With DFT (r2SCAN), we obtain for the (10-10) surface of Mn3N in P6322 a work function of 3.40 eV.
With DFT (r2SCAN), we obtain for a neutral Ga vacancy in GaSnO2 in R-3m a change of the net moment by a vacancy of 0.00 μB.
With band alignment (HSE06, as a correction to r2SCAN+rVV10), we obtain for the (110) surface of Na2SrTeI2 in Ibam (against: InP) a barrier for electrons from InP by HSE06 of 2.51 eV, a barrier for holes from InP by HSE06 of -0.31 eV and a limiting barrier from InP by HSE06 of -0.31 eV.
Calculations on Ni4(Se2O7)(SeO4)3 in Amm2 with r2SCAN+U+rVV10 yield a largest atomic moment of 1.72 μB, a magnetisation of 0.00 T and a lead of parallel spins over the best other order of -9 meV per magnetic atom.
Calculations on cesium-intercalated graphite (CsC$_8$) in P6$_2$22 with r2SCAN+rVV10 yield a density of 3.03 g/cm³, an energy above competing phases of -15 meV/atom, a cohesive energy of 7.02 eV/atom and a states at Fermi level of 0.18 per eV per atom.
Calculations on the triclinic Cu1 O3 Si1(01$\bar{1}$) surface in P$\bar{1}$ with r2SCAN+U+rVV10 yield a surface energy of 1.06 J/m².
Calculations on the cubic Ag1 Ba2 Sb1(331) surface in Fm$\bar{3}$m with r2SCAN+rVV10 yield a surface energy of 0.61 J/m².
Calculations on orthorhombic Ca1 Ge1 Hf2 O7 in Cmcm with DFT (r2SCAN) yield a density of 7.75 g/cm³, an energy above competing phases of -12 meV/atom and a cohesive energy of 6.74 eV/atom.
With derived from HSE06, and from the study of self-trapping (r2SCAN, with the carrier's self-interaction removed), with any spin-orbit correction, we obtain for orthorhombic O3 Se1 Zn1 in Pnma a calculated band gap, with any spin-orbit shift, less the depth of the self-trapped hole's level of 3.76 eV.
With DFT (r2SCAN), we obtain for rhombohedral Na1 Pt1 in R$\bar{3}$m a net moment of 0.00 μB per atom.
With r2SCAN+rVV10, we obtain for monoclinic As1 Cs2 Te3 in P2$_1$/c a net moment of 0.00 μB per atom.
Calculations on the tetragonal Co4 Fe1 Mn3(110) surface in P4/mmm with DFT (r2SCAN) yield a work function of 4.52 eV.
With RPBE, we obtain for the orthorhombic Ge3 Hf3 Ni2(010) surface in Cmcm (remark: on (010), nearest to Hf) a barrier to splitting gaseous N2 in RPBE of 0.33 eV and an energy of N2's fragments side by side in RPBE of -1.10 eV.
Calculations on the cubic Be1 O3 Th1(210) surface in Pm$\bar{3}$m with DFT (r2SCAN) yield a surface energy of 0.56 J/m².
Calculations on cubic C16 Cr1 Nb15 in Im$\bar{3}$m with DFT (r2SCAN) yield a largest atomic moment of 2.24 μB, a magnetisation of 0.00 T, a size of the spin polarisation at Fermi level of 0.00 % and a lead of parallel spins over the best other order of -17 meV per magnetic atom.
Calculations on orthorhombic As1 Fe1 O4 in Pnma with r2SCAN+U yield a net moment of 0.00 μB per atom.
With DFT (r2SCAN), we obtain for triclinic Al10 Ca3 Te20 Zn3 in P1 a density of 4.59 g/cm³, an energy above competing phases of 43 meV/atom and a cohesive energy of 3.30 eV/atom.
Calculations on the (10-10) surface of Ni2IrGa3 in P-3m1 (no spin) with DFT (r2SCAN) yield a surface energy of 1.22 J/m².
Calculations on rhombohedral Ge1 Se1 in R$\bar{3}$m with r2SCAN+D4 yield a volume of 24.0 Å³ per atom. Measurements on Ge1 Se1 (Pnma) find a volume of 22.57 Å³/atom (diffraction).
Calculations on a dilute O dopant in hexagonal C3 Mo1 Ta2 in P6$_3$/mmc with DFT (r2SCAN) yield a heat of solution of O on C's site of -2.27 eV, a heat of solution of O on C's site at saturation of 1.59 eV and a change of volume by one atom of O on C's site of 1.6 Å³.
Calculations on orthorhombic O7 Ta1 Y3 in Cmcm with DFT (r2SCAN) yield a calculated band gap of 4.06 eV.
Calculations on monoclinic Al5 Ga4 Sb9 in C2 with HSE06 with spin-orbit coupling yield an excess of the least direct gap over the band gap by HSE06 with spin-orbit coupling of 0.17 eV and a narrowing of HSE06's band gap by spin-orbit coupling of 0.23 eV.
Calculations on the (021) surface of ScNi4Si in Cmmm (no spin) with DFT (r2SCAN) yield a surface energy of 2.29 J/m².
Calculations on orthorhombic Co2 Dy1 Ga1 in Pmma with DFT (r2SCAN) (remark: 4f moments left out; the magnetic order is undecided) yield a net moment of 0.00 μB per atom.